monoclinic Ca6Pd3Pt (No. 11) | DFT (r2SCAN) | average partial charge on calcium by Bader partitioning: 1.28 e | average partial charge on palladium by Bader partitioning: -1.89 e | average partial charge on platinum by Bader partitioning: -2.02 e
monoclinic KSmP2S7 (No. 14) | DFT (r2SCAN) | electron effective mass: 4.00 m₀
monoclinic Cs2Mn(SO4)2·6H2O (No. 14) | r2SCAN+U | electron DOS mass mde: 0.32 m₀ | effective density of states for electrons at T = 300 K: 4.5e+18 cm^-3 | energy difference from the first conduction band to the next with the same spin: 0.78 eV | E_CBM(opposite spin) − E_CBM: 0.14 eV | hole DOS effective mass: 12 m₀ | valence band effective density of states Nv at 300 K: 1e+21 cm^-3
RbLi2CuSe2 (I4/mmm) | r2SCAN+rVV10 | average partial charge on rubidium by Bader partitioning: 0.79 e | average partial charge on lithium by Bader partitioning: 0.88 e | average partial charge on copper by Bader partitioning: 0.13 e | average partial charge on selenium by Bader partitioning: -1.34 e
tetragonal Ca5Ga (No. 123) | DFT (r2SCAN) | CIE 1976 lightness: 87 | CIELAB a*: -3 | color parameter b*: 13 | chroma (C*ab): 14
hexagonal La3AgSiTe7 (No. 173) | r2SCAN+rVV10 | avg. Bader vol. (Ag): 22.0 Å^3 | avg. Bader vol. (La): 23.3 Å^3 | avg. Bader vol. (Si): 15.2 Å^3 | avg. Bader vol. (Te): 38.8 Å^3
Sr2CrO5 (C2/m) | DFT (r2SCAN) | pressure coefficient of the band gap dE_g/dP: -116 meV/GPa | theoretical volume deformation potential of the band gap aV: 3.79 eV | theoretical dE_g^dir/d ln V: 3.29 eV | hydrostatic bulk modulus: 32.6 GPa
triclinic YPd4Au7 (No. 2) | DFT (r2SCAN) | Fermi-level DOS including spin-orbit effects: 0.33 per eV per atom
CsNpBS4 (P21/m) | DFT (r2SCAN) | b-axis hole mass mh,b: 1.2 m₀ | hole eff. mass (a direction): 2.1 m₀
monoclinic Mg2Ag8Sn (No. 12) | DFT (r2SCAN) | interband ε2 at 3 eV: 6.0 | interband ε2 at 5 eV: 3.2
tetragonal HfFe4B2 (No. 136) | DFT (r2SCAN) | magnitude of the spin contribution to the hafnium magnetic moment in the presence of SOC: 0.17 μB | magnitude of the spin contribution to the iron magnetic moment in the presence of SOC: 2.29 μB | net spin magnetisation including spin-orbit coupling: 8.51 μB per formula unit
monoclinic Sc5CO5 (No. 12) | DFT (r2SCAN) | formation enthalpy: -3.09 eV per atom
ScTaNi2Sn2 (Pmn21) | DFT (r2SCAN) | 5s orbital population per Sn atom (occupied states): 1.4 | barycentre of the filled part of the Sn 5s band referenced to the valence band edge Ev: -7.88 eV | 5p orbital population per Sn atom (occupied states): 3.2 | barycentre of the filled part of the Sn 5p band referenced to the valence band edge Ev: -2.79 eV
rhombohedral Sr3GdRhO6 (No. 167) | r2SCAN shifted to the HSE06 gap | ordinary refractive index at 589 nm: 2.06 | n (E ∥ c, λ = 589 nm): 2.19
trigonal CoTaTe2 (No. 156) | r2SCAN+rVV10 | volume: 23.7 A^3/atom [observed: CoTaTe2 (P21/c): volume = 22.21 Å³/atom (298 K, diffraction)]
hexagonal LaAgSn (No. 186) | DFT (r2SCAN) | 5s orbital population per Sn atom (occupied states): 1.4 | barycentre of the filled part of the Sn 5s band referenced to the Fermi energy: -7.63 eV | 5p orbital population per Sn atom (occupied states): 3.2 | barycentre of the filled part of the Sn 5p band referenced to the Fermi energy: -2.10 eV
monoclinic Sr2Sn(OH)8 (No. 14) | r2SCAN+rVV10 | minimum oxygen–hydrogen bond distance d_min: 0.97 Å | minimum tin–oxygen bond distance d_min: 2.04 Å | minimum strontium–oxygen bond distance d_min: 2.58 Å
orthorhombic Ca2Zn3Ga (No. 69) | DFT (r2SCAN) | CIE 1976 lightness: 86 | CIELAB a*: 3 | color parameter b*: 8 | chroma (C*ab): 9
triclinic Bi4Ir2O11 (No. 2) | hybrid DFT (HSE06) | theoretical electronic band gap: 0.95 eV
orthorhombic PaCo5P2 (No. 71) | DFT (r2SCAN) | volume: 12.3 A^3/atom
rhombohedral K8H3Cl4F (No. 166) | r2SCAN+rVV10 | electron effective mass: 0.63 m₀
cubic La4RuZn (No. 216) | DFT (r2SCAN) | zz component of the Ru electric-field-gradient tensor in its principal axis system: 5.96 ×10²¹ V/m² | EFG asymmetry (Ru): 0.00 | unsigned quadrupole coupling constant (QCC) of Ru: 66.3 MHz | highest Ru NQR frequency: 19.9 MHz | zz component of the Zn electric-field-gradient tensor in its principal axis system: -0.81 ×10²¹ V/m² | EFG asymmetry (Zn): 0.00
orthorhombic CaAg7Zn5 (No. 44) | DFT (r2SCAN) | zz component of the Ca electric-field-gradient tensor in its principal axis system: -0.48 ×10²¹ V/m² | EFG asymmetry (Ca): 0.45 | unsigned quadrupole coupling constant (QCC) of Ca: 0.475 MHz | highest Ca NQR frequency: 0.100 MHz
monoclinic C14H12CoN4 (No. 15) | r2SCAN+rVV10 | electron effective mass along [001]: 47 m₀
orthorhombic Cu3Au2Zn6 (No. 44) | DFT (r2SCAN) | interband ε2 at 0.5 eV: 111 | interband ε2 at 0.75 eV: 74 | interband ε2 at 1 eV: 34 | interband ε2 at 1.25 eV: 22 | interband ε2 at 1.5 eV: 17 | interband ε2 at 2 eV: 13
orthorhombic Ba2SrIr (No. 71) | r2SCAN+rVV10 | G-modulus: 9.4 GPa | modulus of elasticity: 23.4 GPa | Poisson's ratio: 0.24 | ρ: 5.09 g/cm^3 | hydrostatic bulk modulus: 13.4 GPa | universal anisotropy index A^U: 1.5
tetragonal Zr4GeSb (No. 124) | DFT (r2SCAN) | shortest Ge–Ge bond length: 2.83 Å | shortest Sb–Sb bond length: 2.83 Å | minimum zirconium–germanium bond distance d_min: 2.84 Å
hexagonal LaAu2Bi (No. 194) | r2SCAN+rVV10 | reflectance dip wavelength: 520 nm | reflectivity at the dip: 46 %
hexagonal CaMn3Ge2 (No. 194) | DFT (r2SCAN) | small-sphere absorption in water over the 400–700 nm range: 16 μm²/μm³ | small-sphere absorption in water over the 700–1350 nm range: 8.2 μm²/μm³
monoclinic Na2NbF7 (No. 15) | r2SCAN shifted to the HSE06 gap | principal refractive index at 589 nm (axis inclined 25° to c): 1.51 | index of refraction along b at a wavelength of 589 nm: 1.52 | refractive index at 589 nm in a direction 61° from the a axis: 1.53
tetragonal CaLaPt5Ge2 (No. 123) | DFT (r2SCAN) | unsigned quadrupole coupling constant (QCC) of Ge: 20.0 MHz | highest Ge NQR frequency: 3.34 MHz
monoclinic YBiO3 (No. 15) | DFT (r2SCAN) | zz component of the Bi electric-field-gradient tensor in its principal axis system: -52.8 ×10²¹ V/m² | EFG asymmetry (Bi): 0.47 | unsigned quadrupole coupling constant (QCC) of Bi: 539 MHz | highest Bi NQR frequency: 88.2 MHz